Q: What does r2SCAN+rVV10 give for InCrO4Cl in C2/m?
A: The net magnetic moment μ is 0.00 μ_B/atom.

Measurements on NbO2 (tetragonal, I41/a) find a density of 5.9 g/cm³ (theoretical density) and a cohesive energy of 6.9272 eV per atom (0 K).
Q: What does DFT-r2SCAN give for niobium dioxide in I41/a?
A: The D_calc is 5.90 g/cm³, the formation energy with respect to competing phases is -23 meV per atom and the cohesion energy is 6.83 eV/atom.

Measurements on KMgF3 (Pm-3m) find a density of 3.151 g/cm³ (perovskite, single crystal, 298 K, bulk density).
Task: estimate the r2SCAN+rVV10 result for perovskite potassium magnesium fluoride.
Answer: D_calc 3.21 g/cm³, formation energy with respect to competing phases -27 meV per atom and cohesion energy 4.70 eV/atom

Task: estimate the DFT-r2SCAN result for La3Mg4Ge4 in Immm.
Answer: D_calc 5.07 g/cm³, cohesion energy 3.78 eV/atom and total density of states (TDOS) at EF 0.291 per eV per atom

Task: estimate the DFT-r2SCAN result for the (110) facet of Heusler Ni2ZrAl (NSP calculation).
Answer: E_surf 1.76 J m-2

Task: estimate the DFT-r2SCAN result for LaIn2 in Imma.
Answer: formation enthalpy -0.67 eV/atom

Q: What does DFT-PBE give for Y2Co in I4/mcm?
A: The net magnetic moment μ is 0.00 μ_B/atom.

Task: estimate the r2SCAN+rVV10 result for Be3Ga7AlI16 in P1.
Answer: volume per atom 35.4 Å³ per atom

Task: estimate the the study of doping limits (r2SCAN, against HSE06's band edges) result for Sr2ZnO2Cl2 in I4/mmm.
Answer: lowest Fermi level attainable by p-type doping, referenced to the VBM -0.39 eV and n-type Fermi-level pinning position below the conduction band edge 1.15 eV

As measured, CsPb2Cl5 (I4/mcm) has an optical gap of 4.27 eV (tetragonal layered, optical absorption).
Q: What does DFT-r2SCAN give for tetragonal CsPb2Cl5?
A: The calculated electronic band gap is 4.26 eV.

Task: estimate the DFT-PBE result for the (103) facet of CsAu2Ge2 in I4/mmm.
Answer: workfunction 2.95 eV

Task: estimate the DFT-r2SCAN result for Sr2BiGaO6 in R-3.
Answer: formation enthalpy -2.19 eV/atom

Experimentally, Cr2B (I4/mcm) has a density of 6.53 g/cm³ (tetragonal).
Q: What does DFT-PBE give for tetragonal dichromium boride?
A: The D_calc is 6.77 g/cm³, the formation energy with respect to competing phases is -1 meV per atom, the cohesion energy is 5.21 eV/atom and the total density of states (TDOS) at EF is 0.88 per eV per atom.

Q: What does DFT-r2SCAN give for Th4C3O in Pm-3m?
A: The calculated electronic band gap is 0.00 eV.

Q: What does DFT-HSE06 give for Cs2NaAlCl6 in Fm-3m?
A: The calculated electronic band gap is 5.59 eV.

Experimentally, NiS2 (Pa-3) has a formation enthalpy of -131.4 kJ/mol, or -0.454 eV/atom (298 K).
Task: estimate the r2SCAN+rVV10 result for nickel disulfide in Fd-3m.
Answer: formation enthalpy -0.34 eV/atom

Task: estimate the DFT-HSE06 result for MgInBr3 in Pnma.
Answer: calculated electronic band gap 2.82 eV

Q: What does DFT-r2SCAN give for TiW2B4 in Immm?
A: The calculated electronic band gap is 0.00 eV.

Task: estimate the r2SCAN+rVV10 result for AsTe3 in C2.
Answer: volume per atom 29.7 Å³ per atom

Task: estimate the HSE (33% exact exchange) with charged-cell correction result for GaAs grown in a hydrogen ambient (10^−1 bar, 800 °C, anion share 0.37) with Be at a doping level of 10^19.08 cm⁻³ and given a post-growth anneal at 475 °C.
Answer: acceptor binding energy 0.0205 eV

Task: estimate the VASP (PBEsol) result for InP with 5.5×10¹⁶ cm⁻³ Cd at +0.2% strain.
Answer: E_bind 41.5 meV, rms radius r_rms 2.67 nm and dopant freeze-out temperature 134 K

In experiments on Cu3VS4 (P-43m), the band gap is 1.3 eV (infrared absorption edge).
Q: What does DD-r2SCANH with spin-orbit coupling give for sulvanite Cu3VS4?
A: The calculated electronic band gap is 2.12 eV.

Q: What does DFT-r2SCAN give for MgCr2Te3 in P63/mmc?
A: The formation enthalpy is -0.55 eV/atom.

Task: estimate the VASP (PBEsol) result for Si with 5% Ge, doped with 10^18.5 cm⁻³ B, grown at 900 °C.
Answer: log10 of the free hole concentration p in cm⁻³ 18.50, acceptor binding energy 0.0253 eV and supersaturation expressed as a chemical potential difference -0.295 eV